Computed values

Task: estimate the MACE-MPA-0 (machine-learned potential) result for Ta2Mo2CN [I-4m2].
Answer: lowest zone-center optical phonon frequency (negative if imaginary) 82.07 cm⁻¹

Experiment gives Ti (P63/mmc) at ambient pressure a resistivity of 45.35 μΩ cm (single crystal, in the basal plane, 273 K) and an electron–phonon coupling constant of 0.38 (by McMillan's formula, from Tc and Debye temperature, mu* = 0.13). Experiment gives Ti (hexagonal, P63/mmc) at ambient pressure a resistivity of 48 μΩ cm (single crystal, along c, 298 K).
Task: estimate the r2SCAN result for omega-titanium (pressurized to 12 GPa).
Answer: lowest zone-center optical phonon frequency (negative if imaginary) 161.8 cm⁻¹, ρ$_{ph}$(300 K) in the ab plane 44.10 micro-ohm cm, phonon-induced electrical resistivity in the c direction at 300 K 42.42 micro-ohm cm, electron-phonon coupling strength λ 0.454 and electron mean free path at 300 K 3.460 nm

Task: estimate the PBEsol result for ordered AlAs$_{0.5}$Sb$_{0.5}$ [P$\bar{4}$m2] (+2.4% uniaxial strain parallel to [001]).
Answer: lowest zone-center optical phonon frequency (negative if imaginary) 74.98 cm⁻¹, isotropic average of the lattice thermal conductivity tensor at 300 K 35.55 W/(m·K), lattice thermal conductivity perpendicular to the c axis at 300 K 37.15 W/(m·K), c-axis lattice thermal conductivity at 300 K 32.35 W/(m·K) and Tr(κ$_{L}$)/3 at 300 K with zero isotopic mass variance 36.16 W/(m·K)

Q: What does EAM (force field) give for TiTaCu$_{2}$ [P$\bar{6}$m2]?
A: The lowest zone-center optical phonon frequency (negative if imaginary) is 55.95 cm⁻¹.